DFT results

rhombohedral AgBiS2 (11-20) surface (No. 166), d_slab = 8.3 Å | GGA-PBEsol | electron affinity χ: 3.52 eV
orthorhombic AuCuAl4 (No. 66), neutral aluminum antisite on the copper site, 36 atoms per supercell | GGA-PBEsol | mean radial displacement of the defect's first coordination shell (positive outward): 0.079 Å | largest atomic shift in the host crystal: 0.124 Å
SnGe (P3m1), (11-20) surface, 8.6 Å film, hydrogen-capped | r2SCAN meta-GGA | theoretical band gap Eg: 0.76 eV
monoclinic Ti8Si7Ge (No. 10), neutral silicon-site vacancy (site 1 of 5), 32 atoms per supercell | DFT-LDA | D(E) averaged from about 0.4 eV below to about 0.4 eV above EF: 0.683 states/eV per atom
2H-Ag (10-10) surface, d_slab = 14.9 Å | EAM (force field) | γ_surf: 0.66 J m-2 [lab value: Ag (Fm-3m): mean surface energy = 1.13 J/m² (solid-vapor)]
HfZrN2 (C2/m) | GGA-PBE (remark: doubtful: it includes the strain energy of another functional's geometry) | formation energy: -1.84 eV atom⁻¹
tetragonal LaRhSi3 (No. 107), neutral silicon self-interstitial, 25 atoms per supercell | GGA-PBEsol | D(E) averaged from about 0.4 eV below to about 0.4 eV above EF: 0.356 states/eV per atom
SnSiO4 (P21) | MACE-MPA-0 (machine-learned potential) | bulk modulus K: 25 GPa
beta-PbO (No. 57), freestanding sheet, 1L nanosheet | PBE+D3 | theoretical minimum direct band gap: 2.800 eV [lab value: bulk PbO (P4/nmm): smallest direct gap = 2.84 eV (300 K, optical absorption)]
cubic Sr2GaVO6 (No. 225) | PBEsol+U | conduction-band effective mass: 1.58 m0
trigonal Te (P3121), (0001) surface, 17.9 Å film | r2SCAN meta-GGA (remark: doubtful: it includes the strain energy of another functional's geometry) | γ_surf: 0.36 J m-2
monoclinic YSc4N5 (No. 12), neutral scandium-site vacancy (site 1 of 2), 30 atoms per supercell | DFT-LDA | maximum local spin moment: 0.136 μ_B